Benchmark for NiCN2 (P63/mmc)

Volume. Measurements give 9.98 Å³/atom (293 K, diffraction). Calculations give 9.67 Å³/atom with r2SCAN+rVV10, 9.86 Å³/atom with PBE, 9.8 Å³/atom with r2SCAN, 8.998 Å³/atom with PBEsol and 9.777 Å³/atom with SevenNet-l3i5 (machine-learned potential).

Highest zone-center phonon (calculated without LO-TO splitting). In the lab it is 2040 cm⁻¹ (powder, infrared absorption in KBr). Calculations give 2141 cm⁻¹ with r2SCAN.

Lattice constant c. Experiment gives 9.272 Å (single crystal, 293 K, single-crystal X-ray diffraction). Calculations give 9.136 Å with PBEsol.

Lattice constant a. Experiment gives 3.153 Å (293 K, diffraction). Calculations give 3.016 Å with PBEsol.